SrCa₅W₂O₁₂ in #146 by hybrid DFT (HSE06) -> volume 13.5 Å³/atom
CuCo2PtTe6 in P-31m by DFT (r2SCAN) -> volume 22.2 Å³/atom
BiO(NO₃) in #39, spin-unpolarized by r2SCAN+rVV10 -> volume 13.1 Å³/atom
La3CuSiTe7 in P63 by DFT (r2SCAN) -> volume 31.8 Å³/atom
ScTi2N3 in I4/mmm by DFT (r2SCAN) -> volume 10.1 Å³/atom
CuNb₃O₈ in #14 by DFT (r2SCAN) -> volume 11.6 Å³/atom [experimental value: volume 11.67 Å³/atom (diffraction)]
RbBa₄Nb₁₃O₂₂ in #107 by DFT (r2SCAN) -> volume 13.7 Å³/atom
LiGaO2 in Pbam by r2SCAN+rVV10 -> volume 10.6 Å³/atom [experimental value: LiGaO2 (Pna21): volume 10.75 Å³/atom (diffraction)]